First-principles data

Measurements on PbCo(SeO3)2 (α, orthorhombic) find a density of 6.205 g/cm³ (single crystal, calculated from X-ray cell).
Q: What does r2SCAN+U give for PbCo(SeO3)2 (P21)?
A: The density is 6.17 g cm⁻³.

Q: What does r²SCAN give for Li2BaF4 (P6322)?
A: The theoretical electronic band gap is 6.64 eV.

Task: estimate the r2SCAN fit to orders, Monte Carlo result for tetragonal ordered Cs0.5K0.5FeO2 (I-4, tetragonal) (transition: Curie).
Answer: Curie temperature T_C by total-energy mapping 1158 K

Task: estimate the r2SCAN+rVV10 result for MnBeAs (P4/nmm).
Answer: formation energy -0.07 eV/atom

Experimentally, Cu2CsCl3 (Cmcm) has an optical gap of 4.33 eV (film, 90 K, optical absorption).
Q: What does HSE give for orthorhombic Cu2CsCl3 (Cmcm, orthorhombic)?
A: The theoretical smallest direct gap is 3.57 eV and the density is 3.60 g cm⁻³.

Task: estimate the HSE result for YCuSe2 (P2/m).
Answer: formation energy -1.46 eV/atom

Q: What does r²SCAN give for tetragonal MnCuLiS2 (P4_222, tetragonal)?
A: The maximum altermagnetic spin splitting is 0.30 eV, the average altermagnetic (AM) splitting of opposite-spin bands is 0.040 eV and the stabilization energy of the best altermagnetic state over the best non-altermagnetic state is 1.9 meV per magnetic atom.

Q: What does GGA-PBE give for LaMgAs (P63/mmc)?
A: The volume per atom is 24.9 Å3/atom.

Task: estimate the r2SCAN+rVV10 result for KScSe2 (R-3m) (gap: HSE06, wavelength: 589, thickness: 500).
Answer: theoretical Kane energy at the minimum direct band gap 2.01 eV

Task: estimate the HSE result for K2CuAuBr6 (P21/c).
Answer: theoretical smallest direct gap 0.72 eV

Q: What does GGA-PBE give for tetragonal InIr2Nb2Sb (I-42d, tetragonal)?
A: The net spin moment is 0.00 μB per atom.

Task: estimate the r2SCAN+rVV10 result for mixed-valence perovskite AuCsCl3.
Answer: theoretical electronic band gap 0.56 eV